{"formula": "Ba3Zn2P4", "sg": "C2/m", "xc": "HSE06 hybrid DFT", "formation energy [eV/atom]": -0.96}
{"formula": "CaIrSn", "sg": "Pnma", "xc": "r2SCAN meta-GGA", "formation energy [eV/atom]": -0.64}
{"formula": "PtZn15Sn16Sb32", "sg": "P-4", "xc": "HSEsol", "formation energy [eV/atom]": -0.09}
{"formula": "LiSn4Se5", "sg": "I4/m", "xc": "r2SCAN+rVV10", "formation energy [eV/atom]": -0.59}
{"formula": "Ca16NiSi7O32", "sg": "P1", "xc": "r2SCAN meta-GGA", "formation energy [eV/atom]": -3.16}
{"formula": "LaRu3B2", "sg": "P6/mmm", "xc": "r2SCAN meta-GGA", "formation energy [eV/atom]": -0.44}
{"formula": "Pb7CdSn8Te16", "sg": "Cm", "xc": "HSEsol", "formation energy [eV/atom]": -0.35}
{"formula": "BaIr", "sg": "R-3m", "xc": "r2SCAN+rVV10", "formation energy [eV/atom]": -0.25}
{"formula": "IrSb2C3O3F13", "sg": "P-1", "xc": "r2SCAN+rVV10", "formation energy [eV/atom]": -1.91}
{"formula": "Zr3Sn", "sg": "I-4", "xc": "r2SCAN meta-GGA", "formation energy [eV/atom]": -0.38}
{"formula": "Zr3Ru4In", "sg": "R-3m", "xc": "r2SCAN meta-GGA", "formation energy [eV/atom]": -0.63}
{"formula": "CuPt-ordered InGaP2", "sg": "R3m", "xc": "HSE06+D3", "formation energy [eV/atom]": -0.36}
{"formula": "Cs2Cu2TiSe4", "sg": "P42/mcm", "xc": "r2SCAN+rVV10", "formation energy [eV/atom]": -1.15}
{"formula": "LiZr2(AsO4)3", "sg": "R-3c", "xc": "r2SCAN+rVV10", "formation energy [eV/atom]": -2.28}
{"formula": "orthorhombic tritantalum pentanitride", "measured": "formation enthalpy -849.8 kJ/mol, or -1.101 eV/atom (powder, high-temperature oxide melt drop solution calorimetry)", "xc": "r2SCAN meta-GGA", "formation energy [eV/atom]": -1.27}
{"formula": "Ti4N", "sg": "Cmmm", "xc": "r2SCAN meta-GGA", "formation energy [eV/atom]": -0.85}
{"formula": "PrH2I", "sg": "R-3m", "xc": "r2SCAN+rVV10", "formation energy [eV/atom]": -1.07}
{"formula": "SnTeS", "sg": "P21/c", "xc": "r2SCAN+rVV10", "formation energy [eV/atom]": -0.25}
{"formula": "Co2Pd4As3", "sg": "Amm2", "xc": "r2SCAN meta-GGA", "formation energy [eV/atom]": -0.26}
{"formula": "Ca2Cu", "sg": "Pnma", "xc": "rev-vdW-DF2", "formation energy [eV/atom]": -0.14}
{"formula": "Zn16Al16O15N16Se", "sg": "Cm", "xc": "r2SCANh", "formation energy [eV/atom]": -1.64}
{"formula": "MnGaAl", "sg": "P4/nmm", "xc": "r2SCAN meta-GGA", "formation energy [eV/atom]": -0.12}
{"formula": "wurtzite-derived Zn3MoN4", "xc": "r2SCAN+rVV10", "formation energy [eV/atom]": -0.39}
{"formula": "Ag2PbTeS2", "sg": "Imm2", "xc": "r2SCAN+rVV10", "formation energy [eV/atom]": -0.10}
{"formula": "Ca6Co6IBr2", "sg": "P-6m2", "xc": "r2SCAN meta-GGA", "formation energy [eV/atom]": -0.61}
{"formula": "MgTaPd6", "sg": "P4/mmm", "xc": "r2SCAN meta-GGA", "formation energy [eV/atom]": -0.55}
{"formula": "Mn5Co3", "sg": "Cmmm", "xc": "r2SCAN meta-GGA", "formation energy [eV/atom]": -0.16}
{"formula": "V6AlSn", "sg": "Pm-3", "xc": "r2SCAN meta-GGA", "formation energy [eV/atom]": -0.15}
{"formula": "LaAuIn", "sg": "P-62m", "xc": "r2SCAN+rVV10", "formation energy [eV/atom]": -0.86}
{"formula": "kesterite-type Ag2ZnGeS4", "measured": "Ag2ZnGeS4 (phase not stated): formation enthalpy -449.2 kJ/mol (298.15 K, from equilibrium with GeS, GeS2 and ZnS, extrapolated from about 500 K, EMF of galvanic cells)", "xc": "r2SCAN meta-GGA", "formation energy [eV/atom]": -0.49}
{"formula": "HgTi3N2", "sg": "P63/mmc", "xc": "DFT (PBEsol)", "formation energy [eV/atom]": -1.43}
{"formula": "LiPt7", "sg": "Fm-3m", "xc": "DFT-LDA", "formation energy [eV/atom]": -0.26}